{"formula": "tetragonal BaTiO3", "sg": "P4mm", "xc": "GGA-PBE", "average electron effective mass [mₑ]": 0.64, "observed": "electron mass 6.5 m_e (n-type)"}
{"formula": "C4 Pd1 Pt1 Rb4", "sg": "P-3m1, #164", "xc": "PET-MAD-S 1.6 (machine-learned potential)", "lowest zone-centre optic mode frequency (negative when imaginary) [cm-1]": 38.97}
{"formula": "Fe1 Ni1 Pt2", "sg": "P4/mmm, #123", "case": "P = 4.5 GPa", "xc": "GGA-PBEsol", "density of states within about 0.2 eV of the Fermi energy [states/eV per atom]": 0.795, "avg. Fermi velocity vF [10⁵ m/s]": 3.550, "spin polarisation in the vicinity of the Fermi level [%]": -54.70, "largest local magnetic moment (spin contribution) [μB]": 3.220}
{"formula": "O4 Ti1 V1", "sg": "Pc, #7", "case": "-1.5% equibiaxial strain in (010)", "xc": "PW91", "remark": "doubtful: the average over energy may be far from the value at the Fermi level itself, and can even change the other way", "spin polarisation in the vicinity of the Fermi level [%]": 91.35}
{"formula": "Al1 As1 Ga1 N1", "sg": "P3m1, #156", "case": "under biaxial strain of -2.4% in the (0001) plane, other dimensions fixed", "xc": "LDA", "remark": "doubtful", "avg. Fermi velocity vF [10⁵ m/s]": 4.433}
{"formula": "Ge2 O6 Ti1 Zr1", "sg": "I4mm, #107", "xc": "mBJ", "reciprocal of the direction-averaged inverse hole effective mass [mₑ]": 0.750}
{"formula": "cubic Rb3Bi", "sg": "Fm-3m, #225", "case": "-0.75% strain applied along the [111] axis", "xc": "SCAN", "energy difference ΔE with respect to the unstrained lattice [meV/atom]": 0.223, "axial stress under uniaxial loading (tensile positive) [GPa]": -0.200}
{"formula": "ordered AlP0.25As0.75", "sg": "P-43m, #215", "case": "ε = +2% along [001], all other strain components zero", "xc": "GGA-PBEsol", "average distance from each atom to its closest neighbor [angstrom]": 2.431, "shortest Al nearest-neighbour distance [angstrom]": 2.410, "longest Al bond length in the first coordination shell [angstrom]": 2.468}
{"formula": "Ge2 In1 Sb1 Te5", "sg": "P3m1, #156", "xc": "SCAN", "remark": "doubtful: the gap is so narrow that the bands may be crossed or inverted", "theoretical Eg (direct) [eV]": 0.615}
{"formula": "O1 Sn1", "case": "sheet", "xc": "GGA-PBE", "ionization energy [eV]": 5.36}
{"formula": "W4S5Se3", "sg": "Cm", "case": "Cm order with 40% unlike pairs", "xc": "r²SCAN+D3(BJ)", "E_rel (reference: Cm ordering, 50% unlike pairs) [meV/atom]": 3.042}
{"formula": "La1 Y1", "sg": "R3m, #160", "xc": "GGA-PBEsol", "average volume per atom [Å3/atom]": 32.5}
{"formula": "Ba8 H2 O1 Sb4", "sg": "I4/mmm, #139", "xc": "GGA-PBEsol", "a [angstrom]": 5.176, "c [angstrom]": 37.49, "mass density [g cm⁻³]": 5.303, "average distance from each atom to its closest neighbor [angstrom]": 2.915, "shortest Sb nearest-neighbour distance [angstrom]": 3.401, "longest Sb bond length in the first coordination shell [angstrom]": 4.100, "observed": "a = 5.153, c = 37.917 Å (X-ray diffraction)"}
{"formula": "bcc In", "xc": "GGA-PBE", "average volume per atom [Å3/atom]": 27.7, "observed": "In (I4/mmm): volume 25.49 Å³/atom (diffraction)"}
{"formula": "Co1 Rh1", "sg": "R-3m, #166", "case": "ε = +2% along [11-20], all other strain components zero", "xc": "GGA-PBE", "average distance from each atom to its closest neighbor [angstrom]": 2.616, "shortest Rh nearest-neighbour distance [angstrom]": 2.616, "longest Rh bond length in the first coordination shell [angstrom]": 2.701}
{"formula": "ordered In0.5Ga0.5Se", "sg": "R3m, #160", "xc": "r²SCAN+D3(BJ)", "average volume per atom [Å3/atom]": 27.0}
{"formula": "Ag3 Au1 Mg4", "sg": "Im-3m, #229", "xc": "vdW-DF", "remark": "doubtful", "density of states within about 0.2 eV of the Fermi energy [states/eV per atom]": 0.293}
{"formula": "C4 Er1 Zr1", "sg": "Pmmm, #47", "xc": "PET-OMat-S (machine-learned potential)", "GH [GPa]": 49.25, "VRH-averaged elastic modulus E [GPa]": 133.8, "ν (Hill average)": 0.359, "polycrystalline longitudinal elastic wave velocity vl [km s⁻¹]": 5.247, "polycrystalline transverse sound velocity [km s⁻¹]": 2.461, "Debye temperature from elastic constants [K]": 377.4}
{"formula": "C1 Mo1 N1 Nb1", "sg": "P3m1, #156", "xc": "GGA-PBE", "remark": "without LO-TO splitting", "highest-frequency Γ mode without LO–TO splitting [cm-1]": 683}
{"formula": "orthorhombic KNbO3", "xc": "SCAN", "total energy with respect to the Pm-3m structure [meV/atom]": -7.40}
{"formula": "wurtzite MgTe", "case": "+1.5% equibiaxial strain in (0001)", "xc": "rSCAN", "average electron effective mass [mₑ]": 0.19}
{"formula": "Al2 Ge1 O7 Si1", "sg": "Cm, #8", "case": "+1% equibiaxial strain in (001)", "xc": "GGA-PBE", "longest Si bond length in the first coordination shell [angstrom]": 1.703, "lattice strain Δd/d0 of the (001) planes [%]": -0.767}
{"formula": "Ir1 K1 La1 O4", "sg": "I4mm, #107", "case": "under biaxial strain of +1.5% in the (110) plane, other dimensions fixed", "xc": "RPBE", "theoretical band-gap energy [eV]": 0.00}
{"formula": "ordered Al0.5Ga0.5As", "sg": "Cm, #8", "case": "Cm ordering, 56% unlike pairs", "xc": "PET-OMat-S (machine-learned potential)", "formation energy from the elements [eV per atom]": -0.40}